## rhombohedral ordered SnSe0.5Te0.5 in R-3m, #166, neutral Sn_i center, pure-element reservoirs, 28-atom supercell
DFT-PBEsol results
formation energy E_f: 2.38 eV

## GeTi3O8 in R3m
DFT-PBEsol results
a: 5.828 Å
c-axis length: 28.65 Å
mass density: 2.035 g/cm³
average nearest-neighbor distance ⟨d_NN⟩: 1.776 Å
mean Ti–neighbor distance (4 nearest neighbors): 1.801 Å

## Pb4SSeTe2 in Pmm2, neutral S-on-Te antisite (site 1 of 2), 32-atom cell, from the pure elements
DFT-PBEsol results
formation energy E_f: -0.28 eV

## monoclinic GaIn5S2Se4 in Cm, #8, atomically thin sheet, 1L nanosheet
PBE+D3(BJ) results
average nearest-neighbor distance ⟨d_NN⟩: 2.551 Å
height difference Δz between the highest and lowest atoms: 5.507 Å
a: 3.932 Å
lattice parameter b: 20.39 Å

## cubic IrSn2 in Fm-3m, #225
PBE+rVV10L results
density of states within about 0.2 eV of the Fermi energy: 0.459 states/eV per atom
average v_F: 7.306 10⁵ m/s

## monoclinic Al3AsGa3P5 in Cm, #8
DFT-PBE results
remark: doubtful: it includes the strain energy of another functional's geometry
mixing enthalpy with respect to Cm AlGaAs2 and Cm AlGaP2: 1.827 meV atom⁻¹

## trigonal AlB2GaN4 in P3m1, #156, (11-20) surface, thickness t = 5.8 Å
DFT-PBE results
average nearest-neighbor distance ⟨d_NN⟩: 1.556 Å
z_max − z_min of the slab's atomic positions: 4.831 Å
closest atom–atom distance: 1.446 Å

## tetragonal Hf2N5Ti2V in I4mm, #107
LAK results
density of states within about 0.4 eV of the Fermi energy: 0.460 states/eV per atom

## 2H-WTe2 in P63/mmc, sheet, 3 layers
GLLB-SC results
calculated lowest direct bandgap: 1.370 eV

## ilmenite-type MgSnO3 in R-3, (0001) surface, 18.8 Å film
DFT-PBE results
CBM depth below vacuum: 3.18 eV

## Li in P-3m1, Ag substituting for Li, 1 in 72
DFT-PBE results
remark: doubtful: it includes the strain energy of another functional's geometry
substitutional energy: -0.59 eV

## ε-GaTe, atomically thin sheet, 1L nanosheet
rev-vdW-DF2 results
calculated electronic band gap: 1.46 eV
experimental value: GaTe (C2/m): band gap = 1.67 eV (nanostructure, 4 layers, room-temperature photoluminescence peak)

## lacunar spinel GaSe8Ta4, (001) surface, thickness t = 5.2 Å
DFT-PBEsol results
surface energy: 0.47 J m⁻²

## monoclinic HfTe4V in P2/m, #10, atomically thin sheet, 2 ML
PBE+D3(BJ) results
WF: 4.84 eV

## monoclinic CaNb2O8Zr in C2, #5, neutral V_O center (site 3 of 4), pure-element reservoirs, 24-atom supercell
vdW-DF results
remark: doubtful: it includes the strain energy of another functional's geometry
formation energy E_f: 5.96 eV

## monoclinic HfPtS4 in P2/m, #10
PBE+D3(BJ) results
cell volume per atom: 19.8 Å3/atom

## 1H-AlCaSi, (11-20) surface, thickness t = 4.2 Å
DFT-PBE results
average nearest-neighbor distance ⟨d_NN⟩: 2.652 Å
z_max − z_min of the slab's atomic positions: 2.486 Å
closest atom–atom distance: 2.411 Å

## CuPt-type In0.5Ga0.5P
PBEsol+D3 results
calculated widest band gap in the vicinity of the Fermi level: 0.496 eV
calculated E_LUMO − E_HOMO: 0.496 eV
experimental value: band gap = 1.85 eV (CuPt-ordered, 298 K, ordered alloy, smallest gap observed)

## rhombohedral ordered AlP0.5As0.5 in R3m, #160, neutral As_Al center (next to 1 As and 3 P), simulation box of 28 atoms
DFT-PBE results
calculated widest band gap in the vicinity of the Fermi level: 0.654 eV
calculated E_LUMO − E_HOMO: 0.654 eV

## Mn3Ir, (0001) film, about 8 Å thick, with Al for the outermost Mn
DFT-PBEsol results
average nearest-neighbor distance ⟨d_NN⟩: 2.462 Å
height difference Δz between the highest and lowest atoms: 6.455 Å
first-neighbor distance from a substitutional site to the film's host atoms: 2.564 Å

## monoclinic AlBN₂ in Cm, #8, zinc on the boron site (site 3 of 3), 16.7% Zn
PBE+D3(BJ) results
remark: doubtful
M_tot per cell: 0.479 Bohr magnetons
maximum local spin moment: 0.086 Bohr magnetons

## monoclinic NbPdS6Ta in Cm, #8, atomically thin sheet, 1L nanosheet
rev-vdW-DF2 results
cleavage energy: 0.38 J m⁻²

## OSSn2, atomically thin sheet
DFT-PBEsol results
remark: doubtful: the cell and its end members may not have kept one structure
ΔE_mix vs. isostructural 2D SnO and 2D SnS: 109.8 meV atom⁻¹

## trigonal Al3GaIn2N6 in P3m1, #156, Cd_Ga center, 1 out of 4
DFT-PBE results
substitutional energy: 3.32 eV